Computed values

Compound & Symmetry & Case & measured & Theory & Remark & Result \\
\hline
GaVC₂ & R3m, no. 160 & constrained to the AlVC₂ lattice & - & GGA-PBE & - & lowest ω_opt(Γ) (< 0 if imaginary) 154.1 cm-1 \\
ordered Cd₀.₂₅Hg₀.₂₅Zn₀.₅S & P3m1, no. 156 & - & - & GGA-PBE & - & lowest ω_opt(Γ) (< 0 if imaginary) 25.01 cm-1 \\
SnO & - & two-dimensional structure, biaxial in-plane strain ε = +2% & - & GGA-PBEsol & - & lowest ω_opt(Γ) (< 0 if imaginary) 106.6 cm-1 \\
AsSbSe₂Te & - & two-dimensional structure & - & GGA-PBEsol & - & lowest ω_opt(Γ) (< 0 if imaginary) 58.29 cm-1 \\
SrTiO₃ & P4mm, no. 99 & - & - & GGA-PBE & - & lowest ω_opt(Γ) (< 0 if imaginary) -67.46 cm-1 \\
MoSeTe & P6̄m2, no. 187 & +3.6% equibiaxial strain in (0001), other strain components zero & - & LDA & - & lowest ω_opt(Γ) (< 0 if imaginary) 26.34 cm-1 \\
GaAs & - & under +4.5% shear between [110] and [001] & - & optB88-vdW & - & lowest ω_opt(Γ) (< 0 if imaginary) 246.8 cm-1 \\
In7NP6 & Imm2 & - & - & PET-MAD-S 1.6+D3(BJ) (machine-learned potential) & - & lowest ω_opt(Γ) (< 0 if imaginary) 42.71 cm-1 \\
ordered BaSnSe₁.₅Te₁.₅ & P6̄m2, no. 187 & - & - & MACE-MPA-0 (machine-learned potential) & - & lowest ω_opt(Γ) (< 0 if imaginary) -46.20 cm-1 \\
L12 Pd₃Fe & Pm3̄m, no. 221 & - & - & EAM (force field) & - & lowest ω_opt(Γ) (< 0 if imaginary) 134.7 cm-1 \\
Sb₂AlNP₂ & P3m1, no. 156 & - & - & MACE-MPA-0 (machine-learned potential) & doubtful: it relaxed to a cell whose proportions differ from the given one's by over 8% & lowest ω_opt(Γ) (< 0 if imaginary) 35.38 cm-1 \\
Pb2HfTiO6 & Pmm2 & - & - & SevenNet-0 (machine-learned potential) & - & lowest ω_opt(Γ) (< 0 if imaginary) -41.20 cm-1 \\
ordered HgSe₀.₅Te₀.₅ & R3m, no. 160 & constrained to the Cd₂SeTe lattice & - & PET-OMat-S (machine-learned potential) & - & lowest ω_opt(Γ) (< 0 if imaginary) 19.52 cm-1 \\
MgNiO2 & R-3m & - & - & GGA-PBEsol & - & lowest ω_opt(Γ) (< 0 if imaginary) 233.9 cm-1 \\
cristobalite-type BPO4 & I-4 & +1.6% biaxial strain in the (001) plane & unstrained BPO4 (I-4): size of the birefringence 0.0056 (at 589 nm); unstrained BPO4 (high-cristobalite type, I-4): refractive index 1.597 (at 589 nm, mean index); unstrained BPO4 (tetragonal I-4): electronic permittivity 2.7 (single crystal, in the basal plane, 300 K, FTIR reflectivity) & GGA-PBEsol & - & lowest ω_opt(Γ) (< 0 if imaginary) 214.1 cm-1; average high-frequency dielectric constant 2.603; n∞ (orientational average) 1.613; ne − no -0.001 \\
RbNaHI & P4mm, no. 99 & ε_[001] = +2%, uniaxial & - & GGA-PBE & - & lowest ω_opt(Γ) (< 0 if imaginary) 35.15 cm-1; average high-frequency dielectric constant 2.758; n∞ (orientational average) 1.661; ne − no -0.056 \\
ordered Hf₀.₅Ti₀.₅S₂ & Pc, no. 7 & - & - & PET-OMat-S (machine-learned potential) & - & lowest ω_opt(Γ) (< 0 if imaginary) 76.93 cm-1 \\
LuSiGeNbO₈ & I4̄m2, no. 119 & at p = 2 GPa & - & GGA-PBE & - & lowest ω_opt(Γ) (< 0 if imaginary) 102.3 cm-1; average high-frequency dielectric constant 4.676; n∞ (orientational average) 2.162; ne − no 0.092 \\
CaBe2As2 & P-3m1 & -1% uniaxial strain along [0001] & - & r²SCAN & - & lowest ω_opt(Γ) (< 0 if imaginary) 95.46 cm-1 \\
FeAuNi₂ & Pmma, no. 51 & - & - & EAM (force field) & - & lowest ω_opt(Γ) (< 0 if imaginary) 71.66 cm-1 \\
Al₃PAsSb & P3m1, no. 156 & at p = 6 GPa & - & GGA-PBE & - & lowest ω_opt(Γ) (< 0 if imaginary) 46.66 cm-1 \\
HfVO4 & I41md & - & - & SevenNet-0 (machine-learned potential) & - & lowest ω_opt(Γ) (< 0 if imaginary) -131.7 cm-1 \\
Si2CGe & I-42d & +1.5% biaxial strain in the (100) plane & - & PET-OMat-S (machine-learned potential) & - & lowest ω_opt(Γ) (< 0 if imaginary) 148.8 cm-1 \\
ordered In₀.₂₅Ga₀.₂₅Sc₀.₅N & P3m1, no. 156 & constrained to the InGaAl₂N₄ lattice & - & GGA-PBE & - & lowest ω_opt(Γ) (< 0 if imaginary) 42.87 cm-1 \\
SnC₂O₆ & C222, no. 21 & - & - & GGA-PBEsol & - & lowest ω_opt(Γ) (< 0 if imaginary) -269.8 cm-1 \\
ordered W₀.₅Mo₀.₅Se₂ & P6̄m2, no. 187 & biaxial ε∥ = +0.8%, (0001) plane & - & rev-vdW-DF2 & - & lowest ω_opt(Γ) (< 0 if imaginary) 23.97 cm-1 \\
LiBeAs & P4/nmm & -1% uniaxial strain along [100] & - & LDA & - & lowest ω_opt(Γ) (< 0 if imaginary) 114.0 cm-1 \\
Cd₃Se₂Te & P3m1, no. 156 & - & - & MACE-MPA-0+D3(BJ) (machine-learned potential) & - & lowest ω_opt(Γ) (< 0 if imaginary) 25.48 cm-1 \\
YInN2 & R-3m & - & - & GGA-PBEsol & - & lowest ω_opt(Γ) (< 0 if imaginary) 108.9 cm-1 \\
YAlO₃ & R3̄c, no. 167 & - & - & r²SCAN & - & lowest ω_opt(Γ) (< 0 if imaginary) 32.22 cm-1 \\
HCdSCl & P6₃mc, no. 186 & - & - & GGA-PBE & - & lowest ω_opt(Γ) (< 0 if imaginary) 10.02 cm-1; average high-frequency dielectric constant 3.746; n∞ (orientational average) 1.935; ne − no -0.266 \\
Hf₃CN₂ & I4/mmm, no. 139 & - & - & MACE-MPA-0 (machine-learned potential) & - & lowest ω_opt(Γ) (< 0 if imaginary) 110.0 cm-1 \\